tetragonal FeNb5 in P4/mmm
functional: GGA-PBEsol
average volume per atom: 16 A^3/atom

tetragonal BiBa4Te2Br in I4/mmm
functional: MS-B86bl
ΔE_f: -1.7 eV per atom

hexagonal Co3Mn in P-6m2, on the lattice of WCo3
functional: GGA-PBEsol
element-resolved orbital moment for the most magnetic element: -0.003 μB

tetragonal Al6PtCoRu4 in P4/mmm, +0.5% biaxial strain in the (001) plane
functional: r²SCAN
calculated E_gap: 0.0 eV

rhombohedral CoMn3Nb2 in R-3m
functional: GGA-PBEsol
reflectivity R(λ = 589 nm): 63.14 %
n at 589 nm: 3.566
589 nm extinction coefficient: 4.225
n at 193 nm: 1.001
193 nm extinction coefficient: 2.872

D022 NbPd3 in I4/mmm, -3% biaxial strain in the (110) plane
functional: GGA-PBEsol
density of states within about 0.2 eV of the Fermi energy: 0.462 states/eV per atom
average Fermi velocity: 4.553 10⁵ m/s
energy difference ΔE with respect to the unstrained lattice: 37.42 meV per atom
mean biaxial stress (tension positive): -13.37 GPa

orthorhombic GaIn5Sb6 in C222, +3% biaxial strain in the (010) plane
functional: r²SCAN
lattice parameter a: 6.681 Å
lattice parameter b: 18.84 Å
c-axis lattice parameter: 6.685 Å
calculated density: 5.424 g/cm^3
avg. NN distance r_NN: 2.799 Å
shortest Sb–neighbor distance in the first coordination shell: 2.717 Å

SrBi2S4 in Cmcm
functional: MS-B86bl
remark: doubtful: it includes the strain energy of another functional's geometry
ΔE_f: -0.8 eV per atom

TaCu2In in P4/mmm
functional: v2-sregTM
calculated E_gap: 0.0 eV

Ca2VO3 in Immm
functional: GGA-PBEsol
largest single-site spin moment (m_max): 2.308 μB

Cr3Ge in Fm-3m, -0.5% biaxial strain in the (111) plane
functional: PET-OMat-S (machine-learned potential)
energy difference ΔE with respect to the unstrained lattice: 0.539 meV per atom
mean biaxial stress (tension positive): -1.323 GPa

trigonal Hf3SSeTe4 in P3m1, -0.8% biaxial strain in the (0001) plane
functional: r²SCAN+D3(BJ)
calculated E_gap: 0.0 eV

MgBe4SSe4 in R3m, +2% biaxial strain in the (10-10) plane
functional: LAK
calculated E_g^dir: 3.603 eV

ZrNbFe2P2 in Pmn21, +4.5% shear strain between [001] and [010]
functional: GGA-PBEsol
energy difference ΔE with respect to the unstrained lattice: 12.51 meV per atom
shear component of the stress tensor: 6.802 GPa

cubic Ti2Ta in Fd-3m
functional: optB88-vdW
calculated E_gap: 0.0 eV

tetragonal Ni3Ru2CoSi6 in P4mm
functional: MACE-MPA-0 (machine-learned potential)
Hill-averaged shear modulus G_H: 68.94 GPa
polycrystalline Young's modulus (Hill): 182.6 GPa
c11: 215.4 GPa
c12: 184.8 GPa
c13: 108.9 GPa
c33: 326.0 GPa

HgMgSe2 in Pmmn
functional: HSE
calculated E_gap: 0.0 eV

N-Nb2O5, +1% biaxial strain in the (001) plane
functional: GGA-PBEsol
energy difference ΔE with respect to the unstrained lattice: 3.475 meV per atom
mean biaxial stress (tension positive): 3.899 GPa

orthorhombic AlAg2PbSe4 in I222
functional: r²SCAN-L
average volume per atom: 25 A^3/atom

monoclinic Ge4Se3Te in Pm
functional: DFT-LDA
remark: doubtful
electron effective mass m*: 0.27 m0

GeScGaTe4, 2D sheet
functional: PET-OMAD-S (machine-learned potential)
ΔE_f: -0.5 eV per atom

V2Fe3Pt3 in Pmmm
functional: BLYP
remark: doubtful
density of states within about 0.2 eV of the Fermi energy: 0.678 states/eV per atom
spin polarisation of the electronic states near the Fermi level: -82.92 %
largest single-site spin moment (m_max): 2.492 μB

monoclinic Pt5Au in C2/m, at 16 GPa
functional: GGA-PBEsol
average volume per atom: 15 A^3/atom

rhombohedral Sb2Se3 in R-3c
functional: PET-OMAD-S (machine-learned potential)
average volume per atom: 29 A^3/atom
measured: Sb2Se3 (Pnma): volume 27.09 Å³/atom (diffraction)

tetragonal Al5P2As3 in I-4m2
functional: WC
calculated E_gap: 1.3 eV

orthorhombic Rb3SbO4 in Imm2, on the lattice of Cs3SbO4
functional: HSE06+BSE
ground-state direct-exciton binding energy: 1.744 eV
optical gap (lowest bright exciton): 2.787 eV

trigonal NiCuRb2Cl6 in P-3m1, -1% biaxial strain in the (0001) plane
functional: r²SCAN
strain component in the direction normal to (0001): 0.312 %

monoclinic Ti2ZrPb3O9 in Pm, +2.4% uniaxial strain along [001]
functional: r²SCAN
remark: doubtful
electron effective mass m*: 1.70 m0

rhombohedral NiCo3Pt in R3m
functional: PET-OMat-S (machine-learned potential)
bulk modulus B_0: 206 GPa

tetragonal Ir4NbMg3 in I4/mmm
functional: HSE
calculated E_gap: 0.0 eV

tetragonal PdCoCaGe2 in I-4m2
functional: HSE
bulk modulus B_0: 88 GPa

PbGe11 in C222
functional: optB88-vdW
calculated E_gap: 0.0 eV